Computed values

We ran r²SCAN on the (100) surface of Cu2SiS3 (space group Cmc21) (10.8 Å film) and found that its electron affinity is 3.4 eV.
We ran vdW-DF3-opt2 on Nb2TaGe2 (space group No. 127) and found that its density of states within about 0.4 eV of the Fermi level is 0.559 states/eV per atom.
We ran revTPSS on Mo2Ir5Pt (space group Amm2) (remark: doubtful: it includes the strain energy of another functional's geometry) and found that its energy of mixing from MoIr3 and MoPt3 in the P63/mmc structure is 29.81 meV/atom.
We ran LDA on the (110) surface of CrAl4 (space group I4/m) (9.1 Å film) (remark: doubtful: it includes the strain energy of another functional's geometry) and found that its surface energy is 1.7 J/m².
When the (010) NbTi3 surface (space group No. 38) (film 6.3 angstroms in thickness) is calculated with vdW-DF-cx, the density of states within about 0.2 eV of the Fermi level is 1.759 states/eV per atom.
We ran HSE06 on a thin (001)-oriented layer of Ni2Co5 (film thickness ~11 Å, {210}-oriented with respect to the parent cubic axes) and found that its calculated band gap is 0.0 eV.
When a Ti substitutional on Mg (site 2 of 2) in β-MoMgO4 (1 of 4 replaced) is calculated with HSE06 (remark: doubtful: it includes the strain energy of another functional's geometry), the substitution energy is 0.4 eV.
We ran MACE-MPA-0+D3(BJ) (machine-learned potential) on Sr3Ca3Ga4P8 (space group C2) and found that its volume is 23 Å³ per atom.
When Rb2Ga2As2O (space group C2/m) is calculated with MACE-MPA-0+D3(BJ) (machine-learned potential), the bulk modulus is 33 GPa.
We ran PBEsol+DMFT on a neutral vacancy on the Fe sublattice in ZnFe4W (space group No. 216) (simulation box of 24 atoms) and found that its largest lasting moment of a d shell in the paramagnet is 1.129 μB and its largest instantaneous moment of a d shell is 2.077 μB.
When GaAgS2 (space group No. 140) is calculated with SCAN (remark: doubtful), the refractive index at 589 nm is 2.944 and the extinction coefficient at 589 nm is 0.052. In experiments on GaAgS2 (chalcopyrite, I-42d), the refractive index is 2.4.
We ran r²SCAN on the neutral N interstitial in ordered Mn5Ge1.5Si1.5 (space group No. 189) (simulation box of 32 atoms) and found that its density of states within about 0.4 eV of the Fermi level is 0.432 states/eV per atom, its spin polarisation near the Fermi level is -21.26 %, its net spin moment of the cell is 56.38 μB and its largest spin moment on one atom is 3.407 μB.
When Al2InP3 (space group No. 9) is calculated with sX-LDA, the hole mass (harmonic mean over directions) is 0.290 m_e.
We ran HISS on the (010) AlGaAsSb surface (space group No. 25) (film 6.3 angstroms in thickness) and found that its calculated smallest direct gap is 1.261 eV.
We ran PBEsol on MnFe4Ni5 (space group P4/m) and found that its volume is 11 Å³ per atom.
When a Cu substitutional on Au (next to 11 Au, 1 Pt and 1 Sr) in Au11PtSr (space group No. 2) (1 of 22 replaced) is calculated with PBEsol, the density of states within about 0.4 eV of the Fermi level is 0.292 states/eV per atom.
When the (010) surface of W2Si3Ge (space group Amm2) (6.9 Å film) is calculated with r²SCAN (remark: doubtful), the density of states within about 0.2 eV of the Fermi level is 0.584 states/eV per atom.
We ran r2SCAN+D3(BJ) on a P substitutional on N (site 1 of 3) in Nb4Ta2CN5 (space group No. 187) (1 of 20 replaced) and found that its substitution energy is 3.1 eV.
When ZnHg2MgS4 (space group No. 156) is calculated with TASK, the calculated widest gap near the Fermi level is 1.547 eV and the calculated gap between filled and empty levels is 1.547 eV.
When the (100) surface of CaTi2Ga4 (space group I4/mmm) (6.8 Å film) is calculated with r²SCAN, the work function is 4.5 eV.
When the (001) Ti2TaO6 surface (space group No. 136) (film 4.5 angstroms in thickness) is calculated with HSE06, the electron affinity is 2.8 eV.
When CdCN2 (space group No. 12) is calculated with r²SCAN, the calculated band gap is 2.8 eV.
When GaMnGe (space group No. 129) is calculated with BEEF-vdW, the density of states within about 0.4 eV of the Fermi level is 0.546 states/eV per atom, the spin polarisation near the Fermi level is 8.24 % and the largest spin moment on one atom is 2.428 μB. In the lab, it shows an ordered moment of 1.66 μB (Cu2Sb type, for Mn, M(I) site).
We ran r²SCAN on the (100) Ag2PtY surface (space group No. 139) (film 6.0 angstroms in thickness) and found that its mean distance to the nearest neighbour is 2.854 Å, its distance between the film's outermost nuclei is 4.136 Å and its shortest distance between two atoms is 2.800 Å.
When a P substitutional on S (site 2 of 3) in CuLa3GeS7 (space group No. 173) (1 of 14 replaced) is calculated with PBEsol (remark: doubtful: the moment doesn't fit the electron count, so bands are partly filled on this k-mesh), the calculated widest gap near the Fermi level is 1.194 eV and the calculated gap between filled and empty levels is 0.000 eV. In experiments on undoped CuLa3GeS7 (P63), the band gap is 2.57 eV.
We ran DD-RSH-CAM on Ga3Fe (space group No. 136) and found that its calculated widest gap near the Fermi level is 0.735 eV and its calculated gap between filled and empty levels is 0.735 eV.
When HfZnN2 (space group No. 122) is calculated with r2SCAN+D3(BJ)+SOC, the calculated band gap is 2.5 eV.
When Ir3Ta (space group No. 166) is calculated with r2SCAN+SOC, the density of states within about 0.4 eV of the Fermi level is 0.380 states/eV per atom.
When neutral Al on the Cu site (next to 6 Al, 2 Au and 4 Cu) in Al2Cu3Au (space group No. 15) (supercell size: 48 atoms, reference: pure elements) is calculated with PET-MAD-S 1.6 (machine-learned potential), the formation energy is 0.3 eV.
We ran PBEsol on Y2Mg3 (space group No. 123) and found that its bulk modulus is 43 GPa.
When AlV8 (space group No. 139) is calculated with MACE-MPA-0 (machine-learned potential) (remark: without LO-TO splitting), the highest zone-center phonon is 310 cm⁻¹.
When RuCuAg2Co2 (space group No. 12) is calculated with PBEsol, the formation energy is 0.4 eV per atom.